SG4 predicts that tetragonal LiHg2TlS4 (I-42m) has a calculated bandgap of 0.50 eV. LAK gives tetragonal Mo3Al2 (P4/mbm) (at 10 GPa) a calculated bandgap of 0.00 eV. BLYP gives orthorhombic MnVO4 (Cmmm) a calculated bandgap of 0.00 eV. B1WC predicts that tetragonal CsCuBr2I (I4/mmm) (remark: doubtful) has a calculated bandgap of 0.79 eV. AM05 predicts that rhombohedral Ti4FeC2N3 (R3m) has a calculated bandgap of 0.00 eV. HISS predicts that orthorhombic Ni3Pd3AgBi (Amm2) (spins alternating (001) planes) has a calculated bandgap of 0.00 eV. DFT (r2SCAN) predicts that rhombohedral Ni2Cu4Al (R3m) (-1.6% biaxial strain in the (0001) plane) has a calculated bandgap of 0.00 eV. HSE12 predicts that ilmenite-type ZnSiO3 (R-3) (+2% biaxial strain in the (10-10) plane, other dimensions held) has a calculated bandgap of 5.93 eV. DFT (PBEsol) gives tetragonal Rh4NiPtZn6 (I4/mmm) a calculated bandgap of 0.00 eV. rSCAN predicts that BaBi2O6 (C2/c) has a calculated bandgap of 1.53 eV. Experiment gives BaBi2O6 (PbSb2O6 type, P-31m) a band gap of 1.93 eV. hybrid DFT (HSE06) predicts that Sr2CaCoS6 (P21/c) (spins ferromagnetic) has a calculated bandgap of 0.00 eV. vdW-DF predicts that MgSnSeTe (P63mc) (on the lattice of CdSnSeTe) has a calculated bandgap of 1.01 eV. hybrid DFT (HSE06) gives monoclinic BaSrCa4P4 (C2/m) a calculated bandgap of 2.26 eV. HSE06+D3(BJ) gives monoclinic Zr2TaTe6 (C2/m) a calculated bandgap of 0.00 eV. WC+SOC gives a 2D form of Nb2S2SeTe a calculated bandgap of 0.00 eV. GLLB-SC gives triclinic Sr2CaGa2P4 (P1) a calculated bandgap of 2.21 eV. BEEF-vdW predicts that rhombohedral Sr3Sc4O9 (R3) (on the lattice of Sr3Lu4O9) has a calculated bandgap of 3.66 eV. hybrid DFT (HSE06) predicts that orthorhombic BiNbO4 (Cmc2_1) (+2% uniaxial strain along [010], other dimensions held) has a calculated bandgap of 3.58 eV. Experimentally, unstrained BiNbO4 (Pnna) has a band gap of 3.08 eV (powder, diffuse reflectance). AM05 predicts that TiCrIrZn (F-43m) (spins tetrahedral) has a calculated bandgap of 0.00 eV. hybrid DFT (HSE06) predicts that monoclinic Ag2CdGeS3Te (Cm) has a calculated bandgap of 1.17 eV. TASK gives beta-GeTe (remark: doubtful: the gap is so narrow that the bands may be crossed or inverted) a calculated bandgap of 0.03 eV. As measured, GeTe (amorphous) has an optical gap of 0.5 eV (300 K, photon energy where absorption coefficient is 100 cm-1, optical absorption). DFT (LDA) predicts that TiZrTaSe6 (P3m1) (+3% biaxial strain in the (0001) plane) has a calculated bandgap of 0.00 eV. HISS gives Cd4HgSTe4 (R3m) a calculated bandgap of 1.05 eV. hybrid DFT (HSE06) gives tetragonal NiIrCu6 (P4/mmm) a calculated bandgap of 0.00 eV.